Simulation summary

DFT-r2SCAN predicts that hexagonal GaNi3Sc3Si2 [P-62m] has a cell volume per atom of 14.9 Å³ per atom.
DFT-r2SCAN predicts that YbVO4 [I41/amd] has a cell volume per atom of 12.9 Å³ per atom. Experiment gives it a volume of 12.87 Å³/atom (diffraction).
r2SCAN+D4 predicts that orthorhombic GaOCl [Pca21] (orbitals: Cl Ga O) has an O p-orbital character of the VBM in the freestanding monolayer of 4 %, a proportion of chlorine s states at the bottom of the conduction band of a free-standing single layer of 1 %, a Cl p contribution to the monolayer conduction band minimum of 18 %, a proportion of gallium s states at the bottom of the conduction band of a free-standing single layer of 56 %, a Ga p contribution to the monolayer conduction band minimum of 3 % and a proportion of oxygen s states at the bottom of the conduction band of a free-standing single layer of 18 %.
r2SCAN+rVV10 predicts that VReO6 [P1] has a cell volume per atom of 11.9 Å³ per atom.
DFT-HSE06 predicts that monoclinic LaBa2RbTe4 [P21/m] has a calculated smallest direct gap of 1.45 eV.
an optimally tuned hybrid (PBE-based) gives BaSrThO4 [Cmc21] a tuned short-range Hartree–Fock exchange fraction of 25.2 % and a Wannier spread Ω of the orbital used for tuning of 1.52 Å².
DFT-PBE gives orthorhombic Zn2Ir11W7 [Pmm2] a mass density of 19.67 g cm⁻³, a cohesion energy of 7.35 eV per atom and a Fermi-level density of states of 0.62 per eV per atom.
r2SCAN+U predicts that Mn2MoO4 [P4122] has a calculated smallest direct gap of 0.98 eV.